DFT results

B82 Ni₂In, under 6 GPa | revTPSS | volume per atom 13 Å³/atom [lab value: Ni2In (P63/mmc) at ambient pressure: volume = 12.97 Å³/atom (diffraction)]
trigonal ordered Cd₀.₁₂₅Hg₀.₈₇₅S₀.₇₅Te₀.₂₅ (P3m1) | Stillinger-Weber (force field) (remark: without LO-TO splitting) | highest Γ-point phonon frequency 359 1/cm
cubic Li₂O₃ (Pn3̄m), in the Ag₂O₃ lattice | DFT-LDA | calculated band gap E_g 0.0 eV
trigonal ordered In₀.₂₅Ga₀.₇₅Te₀.₂₅Se₀.₇₅ (P3m1) | PBE+D3(BJ) | harmonic average of the effective mass of holes over crystal directions 0.130 m_e
RuGe (Pm-3m) | DFT (PBEsol) | bulk modulus K 236 GPa
spinel Sn₃N₄ (Fd3̄m) | DFT (PBE) | calculated band gap E_g 0.5 eV [lab value: band gap = 1.55 eV (γ, spinel)]
trigonal Ga₅InAs₆ (P3m1) | DFT-LDA | volume per atom 23 Å³/atom
anti-NiAs-type NbN, (101̄0) biaxial strain, ε = -1% | revPBE | density of states within about 0.2 eV of the Fermi energy 0.197 states/eV per atom | Fermi velocity averaged over the Fermi surface 4.945 10⁵ m/s